Computed values

At the OFR2 level, ScCu5 (F-43m) shows a density of states within about 0.4 eV of the Fermi level of 0.538 states/eV per atom. According to PBEsol+DMFT, boron at the carbon position in antiperovskite SnCo3C (1-in-7 replacement) has a largest lasting moment of a d shell in the paramagnet of 0.279 μB and a largest instantaneous moment of a d shell of 1.420 μB. At the HISS level, the (10-10) face of trigonal CrLiRb2Br6 (P-3m1) (18.9-Å-thick slab) shows a net magnetic moment of 0.30 μB per atom. At the HSEsol+SOC level, orthorhombic AlHg2KS4 (I222) shows a calculated smallest direct gap of 2.943 eV and a hole mass (harmonic mean over directions) of 1.430 m_e. According to r2SCAN meta-GGA, trigonal Cd4Mg2SeTe5 (P3m1) has a lattice constant a of 4.568 Å and a lattice constant c of 22.29 Å. At the r2SCAN meta-GGA level, arsenic at the selenium position (site 3 of 4) in orthorhombic ReTa3Se8 (Imm2) (12.5% As doping) shows a density of states within about 0.4 eV of the Fermi level of 0.362 states/eV per atom. At the PBEsol+DMFT level, Fe8Co2Pd4CuNi (I4/mmm) shows a largest lasting moment of a d shell in the paramagnet of 2.362 μB and a largest instantaneous moment of a d shell of 2.663 μB. According to MACE-MPA-0 (machine-learned potential), a neutral vacancy on the hafnium sublattice in cubic Ni4CoHf (F-43m) (24-atom supercell, elemental reference states) has a formation energy of 5.06 eV. According to r²SCAN+D3(BJ), beta-As2Te3 (R-3m) has a lattice constant a of 4.043 Å. In the lab, it shows a = 4.047, c = 29.492 Å (300 K, powder diffraction). At the OFR2 level, the (0 0 1) face of orthorhombic InAu3 (Pmmn) (15.4-Å-thick slab) shows a density of states within about 0.2 eV of the Fermi level of 0.298 states/eV per atom. At the r2SCAN meta-GGA level, the (110) surface of Mg3Au2In (Pmc21) (4.0 Å film) shows a work function of 3.77 eV. According to DFT (PBEsol), a neutral Lu vacancy in Lu2ScAlO6 (C2/m) (40-atom cell) has a net spin moment of the cell of 2.938 μB and a largest spin moment on one atom of 0.556 μB. At the HSE06 hybrid DFT level, orthorhombic SnFe2PbO6 (Pmn21) (remark: not the ground state; doubtful) shows a calculated band gap of 1.87 eV. According to WC, the (1 1 0) face of tetragonal titanium monosulfide (TiS) (I41md) (11.3-Å-thick slab) has an electron affinity of 2.98 eV. According to HSE06 hybrid DFT, gold at the nickel position in D019 InNi3 (1-in-18 replacement) (remark: doubtful: the cells may differ in a second way, such as a distortion that only some of them made, so their differences needn't come from the stated change) has a substitution energy of -0.38 eV. At the r²SCAN+SOC level, the neutral hydrogen interstitial in tetragonal Ga4ZnIr (I4/mcm) (24-atom supercell, elemental reference states) shows a formation energy of 0.25 eV. According to DFT (PBEsol), the (0 1 0) face of monoclinic IrY2Si2 (C2/m) (8.3-Å-thick slab) has a calculated band gap of 0.00 eV. According to r2SCAN meta-GGA, a neutral vacancy on the nickel sublattice in tetragonal Ni2Nb (I4/mmm) (cell size N_atoms = 27) has a density of states within about 0.4 eV of the Fermi level of 0.589 states/eV per atom. According to r²SCAN+D4, monoclinic RbCsHOCl (Cm) has a volume of 26.5 Å³ per atom. At the r²SCAN+rVV10 level, zinc at the zirconium position in monoclinic zirconium trisulfide (ZrS3) (P21/m) (1-in-8 replacement) shows a calculated widest gap near the Fermi level of 0.614 eV and a calculated gap between filled and empty levels of 0.614 eV. Measurements on undoped ZrS3 (ZrSe3 type, P21/m) find an optical gap of 2.2 eV (optical absorption). According to r2SCAN meta-GGA, gold at the zinc position in cubic Zn6Mo (Fm-3m) (1-in-24 replacement) has a substitution energy of 0.37 eV. At the DFT (PBEsol) level, a neutral vacancy on the oxygen sublattice (5-fold site) in cubic NbCa6O8 (Fm-3m) (30-atom supercell, elemental reference states) shows a formation energy of 6.59 eV. At the PBEsol+DMFT level, a (0001) slab of CuPt2 (≈13 Å thick, Pt → Ni substitution at the outermost Pt sites) shows a largest lasting moment of a d shell in the paramagnet of 0.848 μB, a largest instantaneous moment of a d shell of 1.048 μB and a mass enhancement of the quasiparticles of 7.504. At the r2SCAN meta-GGA level, fergusonite lutetium niobate shows a calculated band gap of 3.98 eV. According to DFT (PBEsol), the (0 1 0) face of orthorhombic Al5NiRh6 (Cmmm) (6.3-Å-thick slab) has a calculated band gap of 0.00 eV. At the r²SCAN+D3(BJ)-ATM level, neutral magnesium on the iridium site (6-fold site) in hexagonal Laves phase Ir2Mg (cell size N_atoms = 36) shows a density of states within about 0.4 eV of the Fermi level of 0.659 states/eV per atom. According to EAM (force field), the (10-11) surface of CoNi (P-3m1) (8.2 Å film) has a surface energy of 3.56 J/m². At the DFT (PBEsol) level, tetragonal PbMg2SiP4 (I-4) shows a formation energy of -0.24 eV per atom. At the PET-OMat-S (machine-learned potential) level, copper at the lead position in tetragonal lead(II) oxide (PbO) (I4/m) (1-in-12 replacement) (remark: doubtful: it includes the strain energy of another functional's geometry) shows a substitution energy of 1.57 eV. According to revTPSS, a 2D sheet of triclinic CuC2NH2Br (P-1) (1-layer) has an ionization potential of 4.36 eV. At the HSE06 hybrid DFT level, Ge substituting for Si (7-fold site) in Pd2AuSi4 (R-3m) (1 in 28) shows a density of states within about 0.4 eV of the Fermi level of 0.256 states/eV per atom. According to PET-OMat-S (machine-learned potential), the (010) surface of CaGa4 (C2/m) (6.1 Å film) (remark: doubtful) has a surface energy of 0.69 J/m².